{"compound": "AsTeCl", "system": "sheet", "method": "r2SCAN", "calculated E_gap [eV]": 1.92}
{"compound": "elemental selenium", "space_group": "R3̄m, no. 166", "system": "at 4 GPa", "method": "HSE06+D3(BJ)", "calculated E_gap [eV]": 0.00, "experimental value": "Se (hexagonal selenium, P3121) at ambient pressure: band gap 1.8 eV (quoted experimental value)"}
{"compound": "Rb₂SeI₆", "space_group": "Fm3̄m, no. 225", "method": "HSE06", "formation enthalpy [eV per atom]": -0.79}
{"compound": "Ba2HfMoO6", "space_group": "Fm-3m", "method": "r2SCAN", "mean atomic volume [A^3/atom]": 13.8}
{"compound": "Mo₄AuGeC₂", "space_group": "P6̄m2, no. 187", "system": "-2.4% axial strain in the [112̄0] direction", "method": "r2SCAN", "density of states N(E) averaged over approximately EF ± 0.2 eV [states/eV per atom]": 0.541, "strain energy [meV/atom]": 5.571, "longitudinal stress in uniaxial tension (+) or compression (−) [GPa]": -5.675}
{"compound": "ScNi₂Zn", "space_group": "P4/mmm, no. 123", "method": "HSE06", "calculated E_gap [eV]": 0.00}
{"compound": "PtSbS", "space_group": "P213", "system": "at 6 GPa", "method": "LDA", "density of states N(E) averaged over approximately EF ± 0.4 eV [states/eV per atom]": 0.411}
{"compound": "ordered TiTa₀.₅Nb₀.₅RuAl₅", "space_group": "I4/mmm, no. 139", "method": "HSE06", "density of states N(E) averaged over approximately EF ± 0.4 eV [states/eV per atom]": 0.492}
{"compound": "RbCu₂Zn₂As₃", "space_group": "P4̄m2, no. 115", "method": "AM05", "mean atomic volume [A^3/atom]": 20.4}
{"compound": "BaMg2Pd", "space_group": "Cmcm", "method": "PET-OMat-S (machine-learned potential)", "lowest optical phonon frequency at Γ (imaginary shown as negative) [cm^-1]": 56.12}
{"compound": "HfSbS₄", "space_group": "C2/m, no. 12", "method": "r²SCAN+D3(BJ)", "cell parameter a [angstrom]": 13.41, "lattice constant b [angstrom]": 3.649, "length of lattice vector c [angstrom]": 6.459, "volumetric mass density [g/cm3]": 5.139, "mean nearest-neighbour distance [angstrom]": 2.553, "β (conventional cell) [deg]": 118.8}
{"compound": "CaAgGa₆", "space_group": "P4/mmm, no. 123", "system": "at 5 GPa", "method": "PBEsol", "mean atomic volume [A^3/atom]": 18.2}
{"compound": "Nb₆MoPd", "space_group": "I4/mmm, no. 139", "system": "under biaxial strain of -1.5% in the (110) plane", "method": "r2SCAN", "cell parameter a [angstrom]": 4.601, "length of lattice vector c [angstrom]": 12.90, "volumetric mass density [g/cm3]": 9.245, "mean nearest-neighbour distance [angstrom]": 2.799, "smallest first-neighbour distance of palladium [angstrom]": 2.799, "d_max from Pd to its first coordination shell [angstrom]": 2.799}
{"compound": "CaTiNb₂O₈", "space_group": "I4̄m2, no. 119", "method": "r2SCAN", "effective mass of electrons [m₀]": 1.21}
{"compound": "Ca₂CoNi₃P₄", "space_group": "P4̄m2, no. 115", "method": "LDA", "remark": "doubtful: the smearing may have much effect on the result", "net spin moment [μB/atom]": 0.00}
{"compound": "manganese silicon nitride", "space_group": "R3̄m, no. 166", "method": "r2SCAN", "remark": "not the ground state", "volumetric mass density [g/cm3]": 4.585, "mean nearest-neighbour distance [angstrom]": 1.808, "cell parameter a [angstrom]": 2.873, "length of lattice vector c [angstrom]": 16.88, "average distance from the Si site to its 2 nearest neighbors [angstrom]": 1.755, "experimental value": "MnSiN2 (β-NaFeO2 type, Pna21): density 4.22 g/cm³ (directly measured, not X-ray)"}
{"compound": "H3GaNF3", "space_group": "Aem2", "system": "+2.25% biaxial strain in the (010) plane, other dimensions held", "method": "HSE06@PBE", "calculated E_gap [eV]": 7.42}
{"compound": "FeIn5", "space_group": "I4/mcm", "method": "LDA", "density of states N(E) averaged over approximately EF ± 0.4 eV [states/eV per atom]": 0.729, "DOS spin polarization near EF [%]": -51.00, "maximum local spin moment [μB]": 2.275}
{"compound": "C₄H₅NO₄Se", "space_group": "P1̄, no. 2", "system": "constrained to the C₄H₅NO₄S lattice", "method": "HSE06+D3(BJ)", "calculated E_gap [eV]": 4.63}
{"compound": "PbCu3Te2Se2", "space_group": "Fmm2", "method": "LDA", "remark": "doubtful: it includes the strain energy of another functional's geometry", "formation enthalpy [eV per atom]": -0.11}
{"compound": "rock-salt strontium monoxide", "space_group": "Fm3̄m, no. 225", "system": "under biaxial strain of +1% in the (110) plane", "method": "optB86b-vdW", "remark": "doubtful", "effective mass of electrons [m₀]": 0.52, "experimental value": "unstrained SrO (Fm-3m): electron mass 0.77 m_e (polaron, Hall mobility)"}
{"compound": "Ti₂ZnN MAX phase", "system": "under biaxial strain of +2% in the (0001) plane", "method": "r2SCAN", "lattice strain Δd/d0 of the (0001) planes [%]": -1.040}
{"compound": "CsRbBr2I4", "space_group": "R-3m", "method": "r²SCAN+rVV10", "effective mass of electrons [m₀]": 0.77}
{"compound": "Ba₃Ga₂O₆", "space_group": "I4/mmm, no. 139", "system": "at 10 GPa", "method": "PBEsol", "mean atomic volume [A^3/atom]": 14.1}
{"compound": "Au₄MnS₄", "space_group": "I4̄2m, no. 121", "method": "HSE06", "net spin moment [μB/atom]": 0.43}
{"compound": "delafossite CuAlO2", "space_group": "R-3m", "system": "+1% uniaxial strain along [0001]", "method": "PBEsol", "remark": "doubtful: two programs disagree under PBEsol", "harmonic average of the effective mass of holes over crystal directions [m₀]": 1.960, "experimental value": "unstrained CuAlO2 (delafossite 3R, R-3m): hole mass 0.6 m_e (single crystal, in the basal plane, 300 K, ARPES)"}
{"compound": "O3-NaCoO2", "space_group": "R-3m", "system": "+1% uniaxial strain along [1-100]", "method": "WC", "strain energy [meV/atom]": 0.774, "longitudinal stress in uniaxial tension (+) or compression (−) [GPa]": 2.646}
{"compound": "In₄Hf₂GeO₁₂", "space_group": "P1, no. 1", "system": "constrained to the In₄Hf₂SnO₁₂ lattice", "method": "r2SCAN", "mean nearest-neighbour distance [angstrom]": 2.025, "average distance from the Ge site to its 6 nearest neighbors [angstrom]": 2.053}
{"compound": "Hf₂Ir₃Ni₄", "space_group": "C2/m, no. 12", "system": "constrained to the Hf₂Co₃Ni₄ lattice", "method": "r2SCAN", "density of states N(E) averaged over approximately EF ± 0.2 eV [states/eV per atom]": 0.701}
{"compound": "B₂SbAs", "space_group": "Cm, no. 8", "system": "+2% axial strain in the [100] direction", "method": "r2SCAN", "harmonic average of the effective mass of holes over crystal directions [m₀]": 0.274, "strain energy [meV/atom]": 4.845, "longitudinal stress in uniaxial tension (+) or compression (−) [GPa]": 4.884}
{"compound": "Li₃Sn", "space_group": "Fm3̄m, no. 225", "method": "PET-MAD-S 1.6 (machine-learned potential)", "longitudinal sound speed in the polycrystalline material [km/s]": 3.969, "vt (polycrystal) [km/s]": 2.249, "Debye characteristic temperature from elastic data [K]": 286.2}
{"compound": "cubic titanium disulphide", "space_group": "Fd3̄m, no. 227", "method": "r²SCANh", "calculated smallest valence-to-conduction band gap at the same k-point [eV]": 0.290}